{"compound": "IrTe6Br3", "space_group": "R-3c, No. 167", "system": "+1.5% [0001] uniaxial strain", "method": "r²SCAN+rVV10", "volume per atom [Å³ per atom]": 31.3}
{"compound": "V2Mo2STe7", "space_group": "P3m1, No. 156", "method": "r²SCAN+D3(BJ)", "volume per atom [Å³ per atom]": 24.5}
{"compound": "Cu3CoSc4", "space_group": "P4/mmm, No. 123", "method": "DFT (PBEsol)", "volume per atom [Å³ per atom]": 16.0}
{"compound": "Pt3Ti2", "space_group": "Cmcm, No. 63", "method": "DFT (PBEsol)", "volume per atom [Å³ per atom]": 15.3}
{"compound": "CaRbSbI6", "space_group": "P312, No. 149", "method": "DFT-LDA", "remark": "doubtful: it relaxed to a cell whose proportions differ from the given one's by over 8%", "volume per atom [Å³ per atom]": 42.9}
{"compound": "Ni4Pt4Fe5", "space_group": "I4/m, No. 87", "system": "at 4 GPa", "method": "DFT (PBEsol)", "volume per atom [Å³ per atom]": 12.2}
{"compound": "Ag8Cd", "space_group": "I4/mmm", "method": "MACE-MPA-0 (machine-learned potential)", "volume per atom [Å³ per atom]": 18.3}
{"compound": "Sc4C3", "space_group": "I-43d, No. 220", "system": "ε_biax = +1% in the (001) plane", "method": "DFT (PBEsol)", "volume per atom [Å³ per atom]": 13.2}
{"compound": "Al3Rh2", "space_group": "P-3m1, No. 164", "method": "PET-OMat-S (machine-learned potential)", "volume per atom [Å³ per atom]": 15.6}
{"compound": "SiCoGe", "space_group": "Pnma, No. 62", "method": "DFT (r2SCAN)", "volume per atom [Å³ per atom]": 14.0}
{"compound": "Zn3BaSi", "space_group": "P4/nmm, No. 129", "method": "DFT (r2SCAN)", "volume per atom [Å³ per atom]": 21.3}
{"compound": "Li3SbO4", "space_group": "I4/mmm, No. 139", "method": "DFT (r2SCAN)", "volume per atom [Å³ per atom]": 9.1, "measured": "Li3SbO4 (P2/c): volume = 9.49 Å³/atom (293 K, diffraction)"}
{"compound": "Al2In3As5", "space_group": "R-3m, No. 166", "method": "DFT (r2SCAN)", "volume per atom [Å³ per atom]": 21.1}
{"compound": "GaAuCd", "space_group": "Pnma, No. 62", "method": "DFT (PBEsol)", "volume per atom [Å³ per atom]": 18.6}
{"compound": "MgHg4SeTe4", "space_group": "Imm2", "method": "HISS+SOC", "volume per atom [Å³ per atom]": 32.7}
{"compound": "Ni3Ag4Co", "space_group": "Pm, No. 6", "method": "DFT (PBEsol)", "remark": "doubtful", "volume per atom [Å³ per atom]": 13.6}